Benchmark for SmPdSn (Pnma)

Volume. Calculations give 22.86 Å³/atom with DFT-r2SCAN. Experiment gives 22.48 Å³/atom (diffraction).